Simulation summary

Calculations on GaAl4AsSb4 (Cm) with MACE-MPA-0 (machine-learned potential) yield a formation energy of -0.2 eV per atom.

With DFT-r2SCAN, we obtain for SnGe7C2 (I-4m2) (+0.75% uniaxial strain along [100]) a volume of 19 Å³ per atom.

Calculations on the strontium palladium phosphide SrPdP6 (C2/m) with DFT-HSE06 yield a calculated band gap of 0.5 eV.

With r2SCAN+rVV10, we obtain for GeSn2Zn3O6 (P4mm) (at 2 GPa) (remark: doubtful) an electron effective mass of 0.63 electron masses.

With PET-MAD-S 1.6 (machine-learned potential), we obtain for the lead magnesium zinc telluride PbMgZn2Te4 (P3m1) a volume of 34 Å³ per atom.

Calculations on Sr2LiO2I (R-3m) with DFT-r2SCAN yield a hole mass (harmonic mean over directions) of 0.667 m_e.

Calculations on the V-Cu compound V2Cu (Fmmm) ((001) in-plane biaxial strain of +1.6%) with optB88-vdW yield a density of states within about 0.2 eV of the Fermi level of 0.874 states/eV per atom and a mean Fermi velocity of 3.299 10⁵ m/s.

With GFN1-xTB (tight binding), we obtain for GaIn5P5As (P3m1) (remark: without LO-TO splitting) a highest zone-center phonon of 363 cm⁻¹.

Calculations on the V-Sn compound VSn2 (P6422) with DFT-PBEsol yield a volume of 19 Å³ per atom. In the lab, VSn2 (Fddd) shows a volume of 20.24 Å³/atom (diffraction).

With DFT-PBEsol, we obtain for AlMn4C2As (P-6m2) (spin polarisation off) a volume of 11 Å³ per atom.

With DFT-r2SCAN, we obtain for the manganese zinc sulfide MnZnS2 (P3m1) (ferromagnetic (10-10) planes stacked antiferromagnetically) a magnetic moment of 0.0 μB per atom.

Calculations on Ga3In2As2Sb3 (R3m) ((0001)-plane biaxial strain: +1.6%, cell clamped out of plane) with DFT-PBEsol yield an energy relative to the unstrained cell of 5.205 meV/atom and a mean in-plane stress, positive in tension of 1.845 GPa.